Task: estimate the HSEsol result for Sc2OsNi (P4/mmm, tetragonal).
Answer: V/N 16 Å3/atom

Task: estimate the GGA-PBEsol result for Pb5CdSe3Te3 (P3m1) (-3% biaxial strain in the (11-20) plane).
Answer: V/N 29 Å3/atom

Q: What does PET-OMat-S+D3(BJ) (machine-learned potential) give for HfSn2S2Se4 (Cm, monoclinic) (uniaxial [010] strain of +2.4%)?
A: The V/N is 25 Å3/atom.

Q: What does PET-OMat-S (machine-learned potential) give for Ru3Ge (P6_3/mmc, hexagonal)?
A: The V/N is 14 Å3/atom.

Task: estimate the rev-vdW-DF2 result for Hf3PtS2Se6 (P2/m, monoclinic).
Answer: V/N 23 Å3/atom

Task: estimate the GGA-PBEsol result for CaYCu2Ga4 (Amm2, orthorhombic).
Answer: V/N 17 Å3/atom

Q: What does CHGNet 0.3.0+D3(BJ) (machine-learned potential) give for HgGaCl4 (P-1, triclinic)?
A: The V/N is 27 Å3/atom.

Q: What does r²SCAN give for NbSTe (Imma)?
A: The V/N is 23 Å3/atom.

Q: What does GGA-PBEsol give for Ti2Au2C (R-3m)?
A: The V/N is 14 Å3/atom.

Q: What does r2SCAN+rVV10 give for Lu3PdNi2 (P4/mmm, tetragonal)?
A: The V/N is 18 Å3/atom.

Task: estimate the HSE result for Sc3Y2Ga2N7 (R3m, rhombohedral).
Answer: V/N 12 Å3/atom

Task: estimate the GGA-PBEsol result for RuIrNi3Al5 (P4mm, tetragonal) ((001) biaxial strain, ε = +2%).
Answer: V/N 13 Å3/atom

Q: What does r²SCAN give for La3NbO7 (Cmcm, orthorhombic) (uniaxial [010] strain of +0.8%)?
A: The V/N is 15 Å3/atom.
In the lab, unstrained La3NbO7 (Cmcm) shows a volume of 15.01 Å³/atom (diffraction).

Task: estimate the LDA result for Co4ZnAl3 (P4/mmm).
Answer: V/N 11 Å3/atom

Q: What does PET-MAD-S 1.6+D3(BJ) (machine-learned potential) give for C17H15NO4 (P1, triclinic) ((001) biaxial strain, ε = -1%)?
A: The V/N is 9 Å3/atom.
As measured, unstrained C17H15NO4 (P1) has a volume of 10.02 Å³/atom (293 K, diffraction).

Q: What does r2SCAN+D3(BJ) give for C5H13Cl3N2Cd (P2_1, monoclinic)?
A: The V/N is 11 Å3/atom.

Q: What does SevenNet-l3i5 (machine-learned potential) give for Sc2TeSe (Cm)?
A: The V/N is 23 Å3/atom.

Task: estimate the rev-vdW-DF2 result for Ge2TeSe6 (C2/m) (+0.8% biaxial strain in the (010) plane).
Answer: V/N 25 Å3/atom

Task: estimate the GGA-PBEsol result for Na3Sc3Ga2N6 (P-6, hexagonal) ((0001) biaxial strain, ε = +1.6%).
Answer: V/N 13 Å3/atom

Task: estimate the MACE-MPA-0 (machine-learned potential) result for La2ErAg (I4/mmm, tetragonal).
Answer: V/N 30 Å3/atom

Task: estimate the GGA-PBEsol result for In2Ga5As6Sb (R3m, rhombohedral).
Answer: V/N 25 Å3/atom

Task: estimate the PET-OMat-S (machine-learned potential) result for ZrSiC2 (P3m1, trigonal).
Answer: V/N 14 Å3/atom

Q: What does GGA-PBEsol give for ScRhCoSi2 (C2, monoclinic)?
A: The V/N is 14 Å3/atom.

Task: estimate the rVV10 result for V5MoFe4 (P4/mmm, tetragonal).
Answer: V/N 13 Å3/atom